Calculated properties

tetragonal F6 In1 K3 (I4/m, tetragonal)
functional: r2SCAN
computed smallest direct gap: 6.475 eV

cubic antiperovskite Ba₃SnO
functional: PBE0-1/3
remark: doubtful: the k-mesh, or the interpolation on it, may be too coarse
computed energy gap: 0.65 eV

orthorhombic C₂HBr₅ (Pnma, orthorhombic), under an applied pressure of 1.5 GPa
functional: r2SCAN+D3(BJ)
lattice parameter along the a axis: 10.32 Å
lattice constant b: 10.95 Å
lattice parameter c: 6.411 Å
density: 3.893 g cm⁻³
average nearest-neighbour interatomic distance: 1.674 Å
mean distance between the Br site and its first-shell neighbors: 1.940 Å

PbZrO3 (Amm2)
functional: LDA+SOC
computed energy gap: 2.41 eV

monoclinic C₁₂H₃₀I₄N₂ (C2/m, monoclinic), under an applied pressure of 6 GPa
functional: r2SCAN+D3(BJ)-ATM
remark: doubtful
hole effective mass (harmonic mean over directions): 2.132 m0

orthorhombic Au3 In2 (Fddd, orthorhombic)
functional: TASK
electronic density of states near the Fermi level (within about 0.2 eV): 0.268 states/eV per atom

trigonal Cr1 Mo1 P2 (P3̄m1, trigonal)
functional: HSEsol
electronic density of states near the Fermi level (within about 0.4 eV): 0.321 states/eV per atom

tetragonal triiron boride (I4̄2m, tetragonal)
functional: PET-OMat-S (machine-learned potential)
bulk modulus B0: 163 GPa

trigonal Ga1 In7 S3 Se5 (P3m1, trigonal), under an applied pressure of 1.5 GPa
functional: rVV10
volume per atom: 27.6 Å³ per atom

monoclinic Cu4 Pb1 S4 Se2 Si1 (Cm, monoclinic)
functional: PET-MAD-S 1.6 (machine-learned potential)
remark: without LO-TO splitting
highest Γ-point phonon frequency: 452 cm-1

tetragonal Ir1 Nd1 P1 (I4₁md, tetragonal)
functional: PBEsol
lattice parameter along the a axis: 4.013 Å
lattice parameter c: 14.18 Å
density: 10.69 g cm⁻³
average nearest-neighbour interatomic distance: 2.574 Å
experimental value: a = 4.065, c = 14.221 Å (X-ray diffraction)

C6H8N3S5Re (P-1)
functional: LDA
computed smallest direct gap: 1.321 eV

cubic Cr6 In1 P1 (Pm3̄, cubic)
functional: HSEsol
bulk modulus B0: 203 GPa

cubic Cu3 Ni5 Sn4 Zr4 (P4̄3m, cubic), keeping the Zr₄Ni₅Ag₃Sn₄ lattice
functional: PBEsol
electronic density of states near the Fermi level (within about 0.4 eV): 0.382 states/eV per atom

triclinic Ca1 Ge2 O5 (P1̄, triclinic), under an applied pressure of 12 GPa
functional: HSE06
volume per atom: 10.5 Å³ per atom
experimental value: Ca1 Ge2 O5 (P-1) at ambient pressure: volume = 11.35 Å³/atom (diffraction)

orthorhombic Br2 O4 Pb2 Sn1 Te1 (Amm2, orthorhombic), (100) in-plane biaxial strain of +2.4%, no out-of-plane cell relaxation
functional: PET-OMat-S (machine-learned potential)
E_strained − E_unstrained: 6.257 meV per atom
average in-plane stress (σxx + σyy)/2 (tensile > 0): 1.845 GPa